First-principles data

GGA-PBEsol run on ZnCdCa2S4 (Pmm2, orthorhombic) finished: formation enthalpy = -1.24 eV atom⁻¹
GGA-PBEsol run on Ru4HgCdP2 (Amm2, orthorhombic), 1/1 SL finished: DOS within ~0.4 eV of EF = 0.666 states/eV per atom
WC run on Pd2Li (Fd-3m, cubic) finished: computed energy band gap = 0.00 eV
r²SCAN run on AlAuPt (Cmmm, orthorhombic), 1/1 SL finished: DOS within ~0.4 eV of EF = 0.305 states/eV per atom, polycrystalline shear modulus in the Voigt-Reuss-Hill approximation = 25.31 GPa, Young's modulus (Voigt–Reuss–Hill average) = 72.18 GPa, Poisson's ratio (Hill) = 0.426, longitudinal sound velocity vl (polycrystalline) = 3.627 km s⁻¹, vt (polycrystal) = 1.304 km s⁻¹
r²SCAN run on ScAlSb2 (P63mc) finished: volume per atom = 28.3 Å³/atom
GGA-PBEsol run on ZnMnSr2O2S2 (P3m1, trigonal) finished: volume per atom = 19.1 Å³/atom
r²SCAN run on Cd2Ag2ScLaP4 (P3m1, trigonal), 1/1 SL finished: orientationally averaged effective hole mass (harmonic average) = 0.222 m_e
HSE run on Mn2FeGa (P4/mmm) finished: net magnetic moment μ = 2.39 Bohr magnetons per atom; vs experiment: Mn2FeGa (tetragonal Heusler (D0_22-type), I4/mmm): saturation moment per atom = 0.1775 μB (5 K, magnetometry)
SOGGA11 run on LaOH (F-43m, cubic) finished: volume per atom = 15.0 Å³/atom
HSE06+D3 run on SbGaSe2Te (R3m, rhombohedral) finished: crystal density = 5.591 g cm⁻³, average nearest-neighbor distance = 2.630 Å, unit-cell edge length a = 4.004 Å, lattice constant c = 30.61 Å, average distance from Sb to its 6 nearest neighbors = 2.910 Å
evGW0@r2SCAN run on Al2SeSCl2 (Pm, monoclinic) finished: threshold energy for strong absorption (10 per micrometer) = 6.582 eV, reflectivity at 589 nm = 9.722 %, index of refraction at 589 nm = 1.906, 589 nm extinction coefficient = 0.000, index of refraction at 193 nm = 2.531, 193 nm extinction coefficient = 0.089
HSE run on CoFeRu4Sc6 (P4/mmm, tetragonal), 2/2 SL finished: DOS within ~0.4 eV of EF = 0.357 states/eV per atom, spin polarization near the Fermi level = -8.24 %, largest local magnetic moment (spin contribution) = 2.962 μB
SCAN run on Nb4ScZrHf2 (Cmm2, orthorhombic), 1/1 SL finished: DOS within ~0.4 eV of EF = 1.418 states/eV per atom
LDA run on BiLi2Sr2SbTe6 (Pm, monoclinic), 1/1 SL finished: computed energy band gap = 0.92 eV
mTASK run on AgInSeS (Pc), 2 + 2 superlattice finished: DOS within ~0.4 eV of EF = 0.106 states/eV per atom
MS-PBEl run on GaLaTeSe (Pm, monoclinic), 4/4 SL finished: threshold energy for strong absorption (10 per micrometer) = 1.769 eV, reflectivity at 589 nm = 44.87 %, index of refraction at 589 nm = 4.699, 589 nm extinction coefficient = 1.270, index of refraction at 193 nm = 1.136, 193 nm extinction coefficient = 2.252
r2SCAN+rVV10 run on neptunyl difluoride, atomically thin sheet, bilayer, parallel stacking, O over F (remark: doubtful) finished: WF = 7.58 eV
SCAN run on SnMgPAs (Cc, monoclinic) finished: orientationally averaged effective hole mass (harmonic average) = 0.244 m_e
HSE12+SOC run on Ba2AgIrS4 (Amm2), 2 + 2 superlattice finished: computed energy band gap = 0.00 eV
GGA-PBEsol run on Ga3Al3Pt2Co4 (Pmmm, orthorhombic), 1/1 SL finished: θD^el = 420.9 K
GGA-PBEsol run on Zr6GeBi2 (P-6) finished: formation enthalpy = -0.49 eV atom⁻¹
LDA run on Na4SiGeO6 (Cm, monoclinic), 2/2 SL finished: formation enthalpy = -2.34 eV atom⁻¹
rev-vdW-DF2 run on kotulskite (PdTe) (P63/mmc) (remark: doubtful: it includes the strain energy of another functional's geometry) finished: formation enthalpy = -0.26 eV atom⁻¹; vs experiment: formation enthalpy = -39 kJ/mol (298 K)
r²SCAN run on AgPdY2 (Fm-3m, cubic) finished: formation enthalpy = -0.62 eV atom⁻¹